Calculated properties

r2SCAN+rVV10 run on NaGeNbO5 (P21/c) finished: volumetric mass density = 4.40 g cm⁻³, signed distance to the hull of all other phases (positive above) = 11 meV/atom, atomisation energy per atom = 5.72 eV atom⁻¹
r2SCAN+rVV10 run on Sc2BiSe (R-3m) finished: degree of elongation of the equilibrium particle shape = 1.02, ECS flatness = 1, Wulff area fraction of the main facet family = 100 %, weighted surface energy of the Wulff shape = 0.62 J m⁻², formation energy of a 5 nm nanoparticle = -1.182 eV atom⁻¹, particle sphericity from the Wulff construction = 0.81
r2SCAN meta-GGA run on PrSi (praseodymium monosilicide) (Pnma) finished: formation enthalpy = -0.81 eV atom⁻¹
a search for surface states (r2SCAN) run on Cd3ZnTe4 (I-42m) finished: computed electronic gap of the surface = 1.27 eV
r2SCAN meta-GGA run on Fe3Co4Si (I4/mmm) finished: mean formation energy of a set of vacancies = 1.50 eV
PET-MAD, on structures that it relaxed and DFT didn't run on (3 1 -1) Zr2Nb2C3 surface (C2/m) (remark: on (31−1), next to Nb and Zr) finished: E_ads(dissociated H2O, adjacent fragments, MLIP//MLIP) = -2.30 eV
r2SCAN+rVV10 run on Gd5Y3O12 (I212121) (remark: the magnetic order is undecided) finished: net magnetic moment μ = 0.35 μB/atom
HSE06 hybrid DFT run on YSe2 (yttrium diselenide) (Immm) finished: computed energy band gap = 0.90 eV
r2SCAN meta-GGA run on (1 1 -2) Re3Ni7 surface (C2/m) (remark: on (11−2), next to Re) finished: transition-state (TS) energy for H2 splitting at the r2SCAN level = -0.51 eV
HSE06 hybrid DFT run on HP3-silicon disulfide finished: computed Eg^dir = 4.33 eV
r2SCAN meta-GGA run on PrHf4N6 (Cmcm) finished: bulk modulus B = 223 GPa
HSE06 hybrid DFT run on Ag2MgSiO4 (Pc) finished: computed Eg^dir = 2.59 eV, volumetric mass density = 5.23 g cm⁻³, signed distance to the hull of all other phases (positive above) = 14 meV/atom
r2SCAN meta-GGA run on Dy2MgCo2 (Immm) (remark: 4f moments left out) finished: net magnetic moment μ = 0.00 μB/atom
r2SCAN meta-GGA run on (0 0 1) ZrVFe surface (Amm2) finished: γ_surf = 2.21 J m⁻²
r2SCAN meta-GGA run on SmCoAsO (P4/nmm) finished: volumetric mass density = 7.78 g cm⁻³, signed distance to the hull of all other phases (positive above) = -27 meV/atom, density of states at the Fermi energy = 0.23 per eV per atom
BEEF-vdW, on RPBE's structures run on (1 1 1) DyCuIn surface (F-43m) finished: E_ads of OH (BEEF-vdW) = -2.06 eV, E_ads(Cl) from BEEF-vdW = -2.90 eV, difference in adsorption energies (Cl minus OH) at the BEEF-vdW level = -0.84 eV
HSE06 hybrid DFT run on AgCdAlTe3 (Cm) finished: computed energy band gap = 1.29 eV
r2SCAN+rVV10 run on BaZnO2 (barium zincate) (P3121) finished: shear modulus of elasticity = 36 GPa, elastic modulus = 97 GPa
HSE06 hybrid DFT run on HgNb2O6 (Pbcn) finished: computed energy band gap = 4.31 eV
r2SCANh run on β-bismuth tetratitanate finished: net magnetic moment μ = 0.00 μB/atom
r2SCAN+U run on NaFeMo2O8 (sodium iron double molybdate) (C2/c) finished: net magnetic moment μ = 0.00 μB/atom
r2SCAN meta-GGA run on LaPr3 (I4/mmm), (112) surface finished: γ_surf = 0.80 J m⁻²
vdW-DF-cx run on 1T'-tantalum ditelluride (C2/m) finished: formation enthalpy = -0.36 eV atom⁻¹
r2SCAN meta-GGA run on CrO3 (Ama2) finished: cell volume per atom = 14.7 Å³ per atom [observed: volume 14.71 Å³/atom (diffraction)]